{"formula": "MoRh9", "sg": "P-6m2", "xc": "PET-MAD-S 1.6 (machine-learned potential)", "elastic constant C44 [GPa]": 84.06, "Poisson's ratio (Hill average)": 0.310, "longitudinal speed of sound in a polycrystal [km/s]": 5.653, "transverse speed of sound in a polycrystal [km/s]": 2.965, "elastic Debye temperature [K]": 409.9}
{"formula": "In2AsSb", "sg": "R3m", "xc": "PBE0", "calculated band gap [eV]": 0.3, "experiment": "InAs0.50Sb0.50 (alloy, zinc blende, F-43m): band gap = 0.11 eV (film, 5 K, magneto-infrared transmission)"}
{"formula": "SiGe", "sg": "Pmma", "case": "-1.2% biaxial strain in the (100) plane", "xc": "WC", "calculated band gap [eV]": 0.2, "experiment": "Si0.5Ge0.5 (alloy, amorphous): optical gap = 1.45 eV (film, hydrogenated a-Si,Ge:H, about 50 at.% Ge, glow discharge, Tauc plot)"}
{"formula": "PbCdSSe", "sg": "R3m", "case": "+2% biaxial strain in the (11-20) plane", "xc": "PBEsol", "strain normal to the (11-20) plane [%]": -1.922}
{"formula": "FeMnSr₂O₆", "sg": "Fm3̄m", "xc": "PET-OMat-S (machine-learned potential)", "shear modulus (Hill average) [GPa]": 79.72, "Young's modulus (Hill average) [GPa]": 196.7, "elastic constant C11 [GPa]": 222.3, "elastic constant C12 [GPa]": 73.67, "elastic constant C44 [GPa]": 83.53, "Poisson's ratio (Hill average)": 0.234}
{"formula": "GeAsSe", "case": "ultrathin sheet, -1% uniaxial strain in its plane, at right angles to a shortest lattice vector", "xc": "PBE", "electron affinity [eV]": 3.9}
{"formula": "gamma-silicon nitride", "xc": "HSE06@PBE", "calculated band gap [eV]": 4.7, "experiment": "band gap = 5.05 eV (γ, spinel, direct)"}
{"formula": "Zn₃Be₂Se₂Te₃", "sg": "R3m", "xc": "PBE", "remark": "without LO-TO splitting", "highest zone-center phonon frequency [cm-1]": 521}
{"formula": "Ga₂Al₂SiO₈", "sg": "C2/m", "xc": "PBEsol", "mean electron effective mass [m_e]": 0.38}
{"formula": "W₄Se₇S", "sg": "Cm", "case": "-1% biaxial strain in the (001) plane", "xc": "PBE+D3(BJ)", "calculated smallest direct gap [eV]": 1.173}
{"formula": "AlSc₄N₅", "sg": "R3̄m", "case": "-3.6% biaxial strain in the (0001) plane", "xc": "PBE", "energy relative to the unstrained cell [meV/atom]": 47.27, "mean in-plane stress, positive in tension [GPa]": -20.44}
{"formula": "dinickel germanide", "sg": "P6₃/mmc", "case": "at 15 GPa", "xc": "r2SCAN", "lattice constant a [Å]": 3.905, "lattice constant c [Å]": 4.900, "density [g/cm³]": 9.751, "mean distance to the nearest neighbour [Å]": 2.320, "shortest distance from Ni to its first shell of neighbours [Å]": 2.255, "longest distance from Ni to its first shell of neighbours [Å]": 2.566, "experiment": "Ni2Ge (NiAs type, P63/mmc) at ambient pressure: a = 3.95, c = 5.04 Å (composition may deviate from nominal)"}
{"formula": "InSc₂N₃", "sg": "P3̄m1", "case": "-2.4% biaxial strain in the (0001) plane", "xc": "PBE", "lowest optical phonon at the zone centre (negative if imaginary) [cm⁻¹]": 120.7}
{"formula": "Ni₂PAsS₂", "sg": "P2₁", "xc": "PBE", "density of states within about 0.4 eV of the Fermi level [states/eV per atom]": 0.508}
{"formula": "MnWSb2", "sg": "P-3m1", "case": "at 3 GPa", "xc": "LAK", "remark": "doubtful: the k-mesh, or the interpolation on it, may be too coarse", "density of states at the Fermi level [states/eV per atom]": 0.947, "mean Fermi velocity [10⁵ m/s]": 2.931, "spin polarisation near the Fermi level [%]": -27.42}
{"formula": "Al₃Co₂Mn₃", "sg": "P6̄m2", "case": "on the lattice of Mn3Ir2Al3", "xc": "PBEsol", "density of states within about 0.2 eV of the Fermi level [states/eV per atom]": 0.539, "spin polarisation near the Fermi level [%]": 22.99, "largest spin moment on one atom [μB]": 3.288}
{"formula": "HfMgSc₂O₆", "sg": "R3̄", "case": "at 3 GPa", "xc": "PBEsol", "volume [Å³/atom]": 12}
{"formula": "ScIn₅N₆", "sg": "Pmm2", "xc": "PBE", "remark": "doubtful: the gap is so narrow that the bands may be inverted", "hole mass (harmonic mean over directions) [m_e]": 0.150}
{"formula": "chromium(III) chloride", "case": "ultrathin sheet, on the lattice of CrBr3", "xc": "RPBE", "largest spin moment on one atom [μB]": 3.125}
{"formula": "Mn3FeAs4", "sg": "Pm", "xc": "SevenNet-l3i5 (machine-learned potential)", "volume [Å³/atom]": 14}
{"formula": "Ca2FeNi3O8", "sg": "Pc", "xc": "PBE+U", "volume [Å³/atom]": 12}
{"formula": "AlGeSiO6", "sg": "P2", "xc": "LDA", "lattice constant a [Å]": 5.200, "lattice constant b [Å]": 5.922, "lattice constant c [Å]": 5.235, "density [g/cm³]": 2.614, "mean distance to the nearest neighbour [Å]": 1.663, "β of the conventional cell [°]": 118.2}
{"formula": "Al₆Cu₂Ir", "sg": "P2/m", "xc": "LDA", "density of states within about 0.2 eV of the Fermi level [states/eV per atom]": 0.334}
{"formula": "ZnMgSe₂", "sg": "R3̄m", "case": "at 0.5 GPa", "xc": "PBE", "lattice constant a [Å]": 3.841, "lattice constant c [Å]": 18.79, "density [g/cm³]": 5.139, "mean distance to the nearest neighbour [Å]": 2.701, "shortest distance from Mg to its first shell of neighbours [Å]": 2.744, "longest distance from Mg to its first shell of neighbours [Å]": 2.744}
{"formula": "NbLaBa₂O₆", "sg": "C2/m", "xc": "PBE+D3(BJ)", "volume [Å³/atom]": 16, "experiment": "volume = 15.61 Å³/atom (300 K, diffraction)"}
{"formula": "VW2MoSi8", "sg": "Cmmm", "xc": "PET-OMat-S (machine-learned potential)", "formation energy [eV/atom]": -0.4}
{"formula": "Ca₃AsBr₃", "sg": "Pm3̄m", "case": "on the lattice of Ca3AsCl3", "xc": "PBEsol", "remark": "doubtful", "mean electronic relative permittivity": 5.735, "long-wavelength refractive index (mean over directions)": 2.395}
{"formula": "TiAg₂Cs₂Se₄", "sg": "P4₂/mcm", "case": "on the lattice of Cs2Ag2TiS4", "xc": "PBEsol", "hole mass (harmonic mean over directions) [m_e]": 0.453}
{"formula": "CrMoN2", "sg": "Pmm2", "xc": "WC", "density of states within about 0.2 eV of the Fermi level [states/eV per atom]": 0.646, "mean Fermi velocity [10⁵ m/s]": 3.424}
{"formula": "PdAu3Ag", "sg": "P3m1", "case": "on the lattice of PdAu3In", "xc": "rev-vdW-DF2", "density of states within about 0.2 eV of the Fermi level [states/eV per atom]": 0.332}
{"formula": "SnGe₇Te₈", "sg": "Cm", "xc": "PBE0@PBE", "calculated smallest direct gap [eV]": 1.405}
{"formula": "Ga₆Ni₈Fe₈Si₇", "sg": "Fm3̄m", "xc": "PBE", "volume [Å³/atom]": 12}